Q: What does PET-OMat-S (machine-learned potential) give for Cd2AsCl in R-3m?
A: The formation energy from the elements is -0.40 eV atom⁻¹.

Task: estimate the SevenNet-l3i5 (machine-learned potential) result for CrMoW3N5 in P3m1 (under uniaxial strain of -0.5% in the [0001] direction).
Answer: atomic volume 10.1 Å3/atom

As measured, HAlO2 (Pnma) has a formation enthalpy of -999.4 kJ/mol (diaspore, 298.15 K).
Task: estimate the PBEsol result for diaspore (HAlO2) in Pnma.
Answer: formation energy from the elements -2.43 eV atom⁻¹

In experiments on Si0.5Ge0.5 (diamond-type random alloy, Fd-3m), the highest zone-centre phonon is 490 cm⁻¹ (film, 300 K, Raman scattering).
Task: estimate the Tersoff (force field) result for wurtzite Si0.5Ge0.5 in P63mc (under uniaxial strain of +1.2% in the [11-20] direction) (remark: without LO-TO splitting).
Answer: top zone-centre optical mode 445 cm^-1

Experimentally, ReB2 (P63/mmc) has a volume of 9.08 Å³/atom (diffraction).
Task: estimate the PET-OMat-S (machine-learned potential) result for hexagonal rhenium diboride.
Answer: atomic volume 9.2 Å3/atom

In the lab, Mg0.5Zn0.5O (alloy, P63mc) shows a band gap of 4.5 eV (film).
Q: What does rSCAN give for ordered Mg0.5Zn0.5O in P-6m2?
A: The calculated bandgap is 1.81 eV.

Experiment gives LaOF (P4/nmm) a volume of 16.32 Å³/atom (diffraction).
Q: What does PBE give for tetragonal lanthanum oxide fluoride?
A: The atomic volume is 16.3 Å3/atom.

Task: estimate the LDA result for AlIn3P4 in P-43m.
Answer: hole effective mass (harmonic mean over directions) 0.226 mₑ

Q: What does PBE+U give for Gd2Dy2B5 in Pbam?
A: The formation energy from the elements is -0.16 eV atom⁻¹.

Experimentally, SiO2 (P42/mnm) has a highest zone-centre phonon of 966.2 cm⁻¹ (Raman).
Q: What does PBE give for silicon dioxide in P6222 (remark: without LO-TO splitting)?
A: The top zone-centre optical mode is 1163 cm^-1.

When unstrained W0.5Mo0.5S2 (alloy, P63/mmc) is measured, the band gap is 1.4 eV (photoluminescence at ambient conditions).
Q: What does GW (G₀W₀@PBE) give for ordered W0.5Mo0.5S2 in P-6m2 ((0001)-plane biaxial strain: -2%)?
A: The calculated bandgap is 1.32 eV.

Experimentally, unstrained GaNbO4 (C2) has a volume of 12.59 Å³/atom (diffraction).
Task: estimate the PBEsol result for gallium orthoniobate in C2/m ((010)-plane biaxial strain: +1.5%).
Answer: atomic volume 12.7 Å3/atom